First-principles data

LiAuHg4In2S8 (Pm) by PBEsol => average volume per atom 24 A^3/atom
La2Rh4InSn3 (P-4m2) by HSE06 => N(E) within ~0.4 eV of E_F 0.531 states/eV per atom
Sn6Sb2TeSe3 (P-1) by OFR2 => N(E) within ~0.4 eV of E_F 0.474 states/eV per atom
RbAg2AuSe2 (C2/m) by PBEsol => bulk modulus B_0 14 GPa
Ag2HfS2Se (C2/m) by HSE06 => unit-cell edge length a 19.59 Å, b-axis lattice constant 3.848 Å, c 7.378 Å, density 6.418 g/cm^3, nearest-neighbor distance averaged over all atoms 2.474 Å, angle between the a and c axes of the conventional cell 90.82 °
ZrNi2Si2 (I4/mmm), substitutional As impurity at the Ni site (AsNi), 1/10 substitution by PBEsol => ΔE_sub 2.7 eV
Hf4Ni4BiSb3 (Fmm2) by r2SCAN+D3(BJ) => average volume per atom 21 A^3/atom
Zn3Ta2O8 (C2/c), substitutional S impurity at the O site (SO) (site 4 of 4), 1/16 substitution by PBEsol => computed width of the largest electronic gap close to E_F 2.714 eV, computed E_LUMO − E_HOMO 2.714 eV [expt.: undoped Zn3Ta2O8 (C2/c): band gap 4.5 eV (powder, UV-Vis diffuse reflectance)]